According to hybrid DFT (HSE06), Zr₃PdZn₂ (P4/mmm) has a calculated band gap of 0.00 eV.
At the hybrid DFT (HSE06) level, PtIrGe2 (Pmc21) shows a calculated band gap of 0.00 eV.
At the r²SCAN+rVV10 level, GeSb₂S₂Te₂ (R3m) (remark: doubtful: the gap is so narrow that the bands may be crossed or inverted) shows a calculated band gap of 0.02 eV.
According to GW (G0W0 from HSE06), NaMgSb (P4/nmm) has a calculated band gap of 1.96 eV.
According to hybrid DFT (HSE06), Gd₃ScC (Pm-3m) has a calculated band gap of 0.00 eV.
According to HSEsol, V₂Te (P4/nmm) has a calculated band gap of 0.00 eV.
According to optB86b-vdW, CdHg4STe4 (Imm2) (on the lattice of MgHg4STe4) has a calculated band gap of 0.00 eV.
According to optB86b-vdW, Mg₂CdSe₂Te (Cmc2₁) (under uniaxial strain of -1% in the [100] direction) has a calculated band gap of 1.78 eV.
According to DFT (r2SCAN), In₂Te (R-3m) (external pressure of 4 GPa) has a calculated band gap of 0.00 eV.
At the hybrid DFT (HSE06) level, alpha-PbO2-type SnO₂ (Pbcn) (+1.8% shear, axes [010] and [100]) shows a calculated band gap of 3.15 eV. As measured, SnO2 (Pbcn) has a band gap of 3.74 eV (film, optical transmission).
According to hybrid DFT (HSE06), BaRaPb₂F₈ (P4/mmm) has a calculated band gap of 5.28 eV.
According to hybrid DFT (HSE06), Ca2YGa3 (P4/mmm) has a calculated band gap of 0.00 eV.
According to revTPSS, SnSe₂O₆ (P2₁/c) (ε_biax = +1.2% in the (100) plane) has a calculated band gap of 3.58 eV.
According to DFT-LDA, Sr₂GeO₄ (P2₁/m) has a calculated band gap of 3.55 eV.
According to mTASK, Sn₂PtS₃Se₃ (P3m1) (uniaxial [0001] strain of +2.4%, laterally clamped) has a calculated band gap of 1.00 eV.
According to PBEsol+U, AuBi₃O₆ (P2/m) has a calculated band gap of 1.04 eV.
According to DFT-LDA, In₂S₃ (C2/m) (+3% equibiaxial strain in (001), other strain components zero) has a calculated band gap of 0.81 eV. Experiment gives unstrained In2S3 (β, I41/amd) a band gap of 2.0 eV.
According to HISS, NbPt (P2/m) (at the lattice parameters of NbCu) has a calculated band gap of 0.00 eV. As measured, unstrained NbPt (phase not stated) has a band gap of 0 eV (a metal, no gap).
According to hybrid DFT (HSE06), Ba3PtO4 (I4/mmm) has a calculated band gap of 2.97 eV.
According to hybrid DFT (HSE06), Co₂HfSi₂ (I4/mmm) (+1.5% equibiaxial strain in (100), other strain components zero) has a calculated band gap of 0.00 eV.
At the DFT (r2SCAN) level, Sc2SbBi (P63/mmc) (+1.5% biaxial strain in the (0001) plane, other dimensions held) shows a calculated band gap of 0.00 eV.
According to hybrid DFT (HSE06), CuMo5 (Cmmm) has a calculated band gap of 0.00 eV.
According to hybrid DFT (HSE06), Cd4MgTe5 (R3m) has a calculated band gap of 1.75 eV.
According to GW (G0W0 from r²SCAN), hexagonal BaBr₂ (P-62m) (uniaxial [1-100] strain of +3%, laterally clamped) has a calculated band gap of 6.06 eV.